[HSE06] (110) ordered Ba₀.₇₅Ca₀.₂₅ surface in P4/mmm, 6.8 Å film: work function φ = 2.32 eV
[vdW-DF2] AuCu₃Sn₄ in P3̄m1, neutral copper-on-gold antisite (CuAu), 48-atom cell: electronic DOS in a window of about ±0.4 eV centered on the Fermi energy = 0.360 states/eV per atom
[AM05] Pd₂Zn₃ in R3̄m, zinc-site mercury (HgZn) (next to 6 Pd and 8 Zn), 1 in 21 (remark: doubtful: it includes the strain energy of another functional's geometry): energy of substitution = 0.92 eV
[r2SCAN+rVV10] (010) Sc₆NiZn₅ surface in Cmmm, 6.9 Å film: surface energy per unit area = 1.67 J m-2
[r²SCAN] (110) Ni₂Ge₃O₈ surface in C2/m, 14.6 Å film: EA = 4.84 eV
[r2SCAN+SOC] Cu₃AsS₄ in P4̄3m, copper-site iridium (IrCu), 1 in 12: electronic DOS in a window of about ±0.4 eV centered on the Fermi energy = 0.340 states/eV per atom
[rSCAN] Ca₂IrO₄ in Cmmm (remark: doubtful: it includes the strain energy of another functional's geometry): enthalpy of formation = -2.28 eV per atom
[r²SCAN] Mn4FeNi5 in P2/m (remark: doubtful: the cells may be in different spin or electronic states, so their differences needn't come from the stated change): magnetic moment = 1.60 Bohr magnetons per atom
[PBEsol] RbNa2H3 in Immm, (010) surface, 9.5 Å film: EA = 0.85 eV
[r2SCAN+D3(BJ)] LaTaN₂O in Pbcm, neutral tantalum vacancy (VTa), 40-atom cell: total magnetization of the cell = 5 μB, maximum local spin moment = 0.775 μB
[HSE03] MgRh₃B in Amm2, neutral boron self-interstitial (Bᵢ), 30-atom cell: electronic DOS in a window of about ±0.4 eV centered on the Fermi energy = 0.486 states/eV per atom
[PET-MAD-S 1.6 (machine-learned potential)] Ti3TaC in C2/m, P substituting for C, 1 in 6: energy of substitution = 0.69 eV
[PBEsol] (110) MoCr surface in Pm3̄m, 12.7 Å film: work function φ = 4.72 eV
[PBEsol] Y₂Ir₃Si₅ in C2/c, silicon-site indium (InSi) (site 3 of 3), 1 in 20: electronic DOS in a window of about ±0.4 eV centered on the Fermi energy = 0.350 states/eV per atom
[HSE06] (110) Ta₃Mo₃C₄ surface in P4mm, 6.6 Å film: computed band gap = 0.00 eV
[PBEsol+U] LaCuO3 in R-3c: electronic DOS in a window of about ±0.4 eV centered on the Fermi energy = 0.268 states/eV per atom
[r2SCAN+rVV10] (110) Ir₃Ni₇ surface in C2/m, 10.4 Å film (remark: doubtful: it includes the strain energy of another functional's geometry): surface energy per unit area = 3.09 J m-2
[r²SCAN] Fe4Co3 in I4/mmm, (100) surface, 7.0 Å film: electronic DOS in a window of about ±0.2 eV centered on the Fermi energy = 0.649 states/eV per atom, spin polarization P close to the Fermi level = -55.84 %, maximum local spin moment = 3.244 μB
[r²SCAN] Pt₅Pd₂Zn in Pbam, platinum-site manganese (MnPt) (site 3 of 3), 10% Mn: cell length a = 5.519 Å, b-axis length = 11.07 Å, unit cell dimension c = 3.898 Å, average nearest-neighbor distance at the 12-coordinate dopant site = 2.756 Å, relative change in volume per atom = -0.336 %
[HSE06] (110) AgCl surface in P4₂/mnm, 17.5 Å film (remark: doubtful: the cells may differ in a second way, such as a distortion that only some of them made, so their differences needn't come from the stated change): computed band gap = 2.85 eV [measured: bulk AgCl (Fm-3m): band gap 3.25 eV (4.2 K, optical absorption)]
[r²SCAN] Sn2Si5C6Ge in R3m, B substituting for C (site 4 of 6), 1 in 18: energy of substitution = -0.49 eV
[PBEsol] Hf₆CuZn₅ in C2/m: electronic DOS in a window of about ±0.4 eV centered on the Fermi energy = 0.706 states/eV per atom
[AM05] ordered AlAs₀.₅Sb₀.₅ in R3̄m: electronic DOS in a window of about ±0.4 eV centered on the Fermi energy = 0.362 states/eV per atom
[LDA] TaWCr₄ in F4̄3m, neutral tantalum vacancy (VTa), 24-atom cell: electronic DOS in a window of about ±0.4 eV centered on the Fermi energy = 0.989 states/eV per atom